Calculated properties

CdI2-type ferrous bromide | DFT-LDA | volume: 22.5 Å³ per atom [experiment: volume 25.63 Å³/atom (293 K, diffraction)]